NiTi5BSi2 (space group Amm2, no. 38) by PBEsol -> V/N 13.5 Å^3/atom
Ta3NbSi4 (space group Pmmm) by PBEsol -> V/N 16.7 Å^3/atom
antifluorite Na2O, uniaxially strained by +2.4% along [111] by r²SCAN -> V/N 14.0 Å^3/atom [experiment: unstrained Na2O (Fm-3m): volume = 14.25 Å³/atom (diffraction)]
hexagonal SnFe3, spins antiparallel between neighbouring (0001) planes by PBE -> V/N 13.8 Å^3/atom [experiment: SnFe3 (P63/mmc): volume = 13.98 Å³/atom (diffraction)]
GdLaNi7 (space group R-3m) by PBE+U -> V/N 14.7 Å^3/atom
TlCsAs2F12 (space group P-1, no. 2), -3.6% biaxial strain parallel to (001) by PBEsol -> V/N 15.6 Å^3/atom
AlCu2Ag (space group R-3m, no. 166) by PET-MAD-S 1.6 (machine-learned potential) -> V/N 13.6 Å^3/atom
SnHf3O8 (space group Pmm2, no. 25) by MACE-MPA-0 (machine-learned potential) -> V/N 11.4 Å^3/atom